BaRhRuSn2 in P4/nmm
functional: GGA-PBEsol
remark: doubtful
refractive index at 589 nm: 2.174

C2H6Cl5TaTe in Cmc21, at 3 GPa
functional: r2SCAN+D3(BJ)
volume: 15.0 Å³ per atom
expt.: C2H6Cl5TaTe (Cmc21) at ambient pressure: volume = 17.25 Å³/atom (100 K, diffraction)

Pt4TiZr3 in Pmmm
functional: r²SCAN
density: 12.65 g/cm³
mean distance to the nearest neighbour: 2.742 Å
lattice constant a: 3.360 Å
lattice constant b: 4.486 Å
mean distance from the Pt site to its first shell of neighbours: 2.970 Å

Sc6Mn3AlGa2C3 in C2/m, -2.4% uniaxial strain along [100], other dimensions held
functional: GGA-PBEsol
density of states within about 0.4 eV of the Fermi level: 0.426 states/eV per atom
energy relative to the unstrained cell: 7.818 meV/atom
uniaxial stress, positive in tension: -7.095 GPa

LaPd4Zn in F-43m
functional: GGA-PBEsol
volume: 17.7 Å³ per atom

krypton (Kr) in Fm-3m
functional: r2SCAN+D3(BJ)
shear modulus (Hill average): 1.90 GPa
Young's modulus (Hill average): 4.74 GPa
elastic constant C11: 4.64 GPa
elastic constant C12: 2.40 GPa
elastic constant C44: 2.70 GPa

CCd2Ti6 in Fm-3m
functional: GGA-PBEsol
volume: 15.8 Å³ per atom

C9H5N in P-1
functional: HISS
mean electron effective mass: 1.82 electron masses

N2WZn in P63mc
functional: GGA-PBEsol
volume: 10.5 Å³ per atom

AsC2CuMn4 in P-6m2
functional: r2SCAN+rVV10
formation energy: -0.05 eV per atom

NiPt in P213
functional: r2SCAN+rVV10
calculated band gap: 0.00 eV
expt.: Pt0.5Ni0.5 (alloy, disordered fcc, Fm-3m): band gap = 0 eV (a metal, no gap)

O8Sn3Zr in Cm
functional: GGA-PBEsol
volume: 14.3 Å³ per atom

CrRuV6 in Cmmm, at 5 GPa
functional: r2SCAN-L
density of states within about 0.2 eV of the Fermi level: 1.102 states/eV per atom

In3LaMgPt in Pmma, (001) in-plane biaxial strain of -3%
functional: MACE-MPA-0 (machine-learned potential)
volume: 23.1 Å³ per atom

Al5CoTi2 in C2/m
functional: PET-OMat-S (machine-learned potential)
bulk modulus: 105 GPa

BiIn2N in P4/nmm
functional: MS0
remark: doubtful: it includes the strain energy of another functional's geometry
formation energy: 0.34 eV per atom